First-principles data

r2SCAN+U predicts that Ba6Ni5O15 (R32) has a bulk modulus of 109 GPa.
r²SCAN predicts that rhombohedral BiFeO3 (R3c, No. 161) has a bulk modulus of 109 GPa. Experimentally, BiFeO3 (R3c) has a bulk modulus of 100 GPa (powder, synchrotron XRD in a diamond anvil cell at room temperature).